First-principles data

Calculations on trigonal Mn3CdTe4 [No. 164] (magnetic moments reversed on every other (10-10) plane) with DFT (PBE) yield a total magnetic moment per atom of 0.00 μB per atom.
Calculations on hexagonal Ni5Lu [No. 191] with RPBE yield a total magnetic moment per atom of 0.28 μB per atom.
Calculations on orthorhombic NiPtCoFe [No. 47] (+2.4% (010) biaxial strain) with DFT-LDA yield a total magnetic moment per atom of 1.37 μB per atom. In experiments on unstrained NiPtCoFe (alloy, Fm-3m), the saturation moment per atom is 1.452 μB (50 K, isothermal magnetization).
With r2SCAN meta-GGA, we obtain for tetragonal Ni2PrSb2 [No. 139] (remark: not the ground state) a total magnetic moment per atom of 0.50 μB per atom.
With revPBE, we obtain for tetragonal VTiO4 [No. 113] (uniaxial [110] strain of +2%) a total magnetic moment per atom of 0.17 μB per atom.
Calculations on rhombohedral Co8NbTa2Ti [No. 160] (uniaxial [0001] strain of +1.6%) with RPBE yield a total magnetic moment per atom of 0.16 μB per atom.
Calculations on a freestanding sheet of VSeTe (in-plane strain: +1%, biaxial) with DFT (PBE) yield a total magnetic moment per atom of 0.33 μB per atom.
Calculations on Fe2Co3Ni3 [P4mm] (-0.75% uniaxial strain along [110]) with DFT (PBEsol) yield a total magnetic moment per atom of 1.46 μB per atom.
With r2SCAN meta-GGA, we obtain for orthorhombic MnCrRb2F10 [No. 26] a total magnetic moment per atom of 0.00 μB per atom.
Calculations on monoclinic TiCrCN [No. 6] with HSEsol yield a total magnetic moment per atom of 0.00 μB per atom.
Calculations on rhombohedral Ni4Pd8PtCo3 [No. 160] (at a pressure of 4 GPa) with DFT (PBEsol) yield a total magnetic moment per atom of 0.68 μB per atom.
Calculations on Ca2MoFeSi2 [P-4m2] with optB88-vdW yield a total magnetic moment per atom of 0.36 μB per atom.
With PW91, we obtain for elpasolite CrNaK2F6 a total magnetic moment per atom of 0.30 μB per atom.
Calculations on perovskite MnRbF3 (-1.5% (001) biaxial strain) with DFT (PBEsol) yield a total magnetic moment per atom of 0.00 μB per atom.
Calculations on monoclinic Co2RuLi3O6 [No. 12] with r2SCAN meta-GGA yield a total magnetic moment per atom of 0.00 μB per atom.
Calculations on a sheet of Cr3CoS4Br4 (-1.2% uniaxial strain along a shortest lattice vector) with DFT (PBE) yield a total magnetic moment per atom of 0.75 μB per atom.
With DFT-LDA, we obtain for K2AgCoF6 [Fm-3m] a total magnetic moment per atom of 0.31 μB per atom.
Calculations on MnSi [P63/mmc] (started as NiAs type) with optB88-vdW yield a total magnetic moment per atom of 0.07 μB per atom. Experimentally, MnSi (B20, P213) has a saturation moment per atom of 0.2 μB (spontaneous moment per Mn; helimagnetic in zero field).
Calculations on orthorhombic FeMn3La4Si4 [No. 25] (-1.5% (001) biaxial strain) with LAK yield a total magnetic moment per atom of 0.75 μB per atom.
Calculations on rhombohedral NiFeSi2O6 [No. 148] with RPBE yield a total magnetic moment per atom of 0.60 μB per atom.
Calculations on hexagonal RuCo [No. 194] with DFT-LDA yield a total magnetic moment per atom of 0.57 μB per atom.
Calculations on rhombohedral MnFeSSe [No. 160] with DFT (PBEsol) yield a total magnetic moment per atom of 1.24 μB per atom.
With rev-vdW-DF2, we obtain for Fe5B2P [I4/mcm] (+3% biaxial strain in the (001) plane) a total magnetic moment per atom of 1.00 μB per atom. In experiments on unstrained Fe5B2P (tetragonal, I4/mcm), the saturation moment per atom is 1.08 μB (extrapolated to 0 K).
Calculations on wolframite-type WFeO4 (ferromagnetic) with HSE06 hybrid DFT yield a total magnetic moment per atom of 0.67 μB per atom.
Calculations on TiV2NbO8 [Pmmm] (at 10 GPa) with DFT (PBEsol) yield a total magnetic moment per atom of 0.23 μB per atom.
Calculations on monoclinic Ni5EuCa4 [No. 11] with PBE+U yield a total magnetic moment per atom of 0.70 μB per atom.
With LAK, we obtain for trigonal NbTi4CrN6 [No. 164] (uniaxial [0001] strain of +1%) a total magnetic moment per atom of 0.20 μB per atom.
Calculations on monoclinic Fe2NaS4 [No. 10] with DFT (PBEsol) yield a total magnetic moment per atom of 0.43 μB per atom.
With PBE+U, we obtain for orthorhombic CrIn2F5 [No. 63] a total magnetic moment per atom of 0.00 μB per atom.
Calculations on orthorhombic Fe3MoLi2O8 [No. 36] with r2SCAN meta-GGA yield a total magnetic moment per atom of 0.29 μB per atom.
Calculations on tetragonal Ni7Pd2Fe2Mn [No. 99] (-1% (001) biaxial strain) with DFT (PBEsol) yield a total magnetic moment per atom of 1.18 μB per atom.
With DFT (PBEsol), we obtain for monoclinic MnKS2 [No. 15] (uniaxial [100] strain of +0.8%) a total magnetic moment per atom of 0.50 μB per atom.